According to LAK, In2Ga3As5 (Imm2) (+3% biaxial strain in the (001) plane) has a volume per atom of 27 Å^3/atom. At the r²SCAN level, CaCoNiSiGe (P4mm) shows a volume per atom of 16 Å^3/atom. According to r²SCAN, Ba3CoTa2O9 (P-3m1) has a volume per atom of 14 Å^3/atom. At the r²SCAN level, RuGe (ruthenium germanide) (P6/mmm) shows a volume per atom of 17 Å^3/atom. At the GGA-PBEsol level, BeAs2 (beryllium arsenide) (C2/c) shows a volume per atom of 19 Å^3/atom. At the PET-OMAD-S (machine-learned potential) level, YAu4Mg2 (I4/mmm) shows a volume per atom of 19 Å^3/atom. At the MACE-MPA-0 (machine-learned potential) level, zinc-blende gallium(III) nitride shows a volume per atom of 12 Å^3/atom. Experiment gives GaN (P63mc) a volume of 11.52 Å³/atom (diffraction). According to PET-OMat-S (machine-learned potential), LaVMnP2 (lanthanum vanadium manganese phosphide) (I-4m2) has a volume per atom of 18 Å^3/atom.